Within B3LYP, Bi2Ba3TeO9 (space group P-3c1) is found to have a cell length a of 6.262 angstrom and a c of 15.058 angstrom. Measurements on Bi2Ba3TeO9 (P-3c1) find a = 6.183, c = 14.864 Å (diffraction).

Within r2SCAN+D3, Zn2Ca (space group Imma) is found to have an incompressibility of 54 GPa.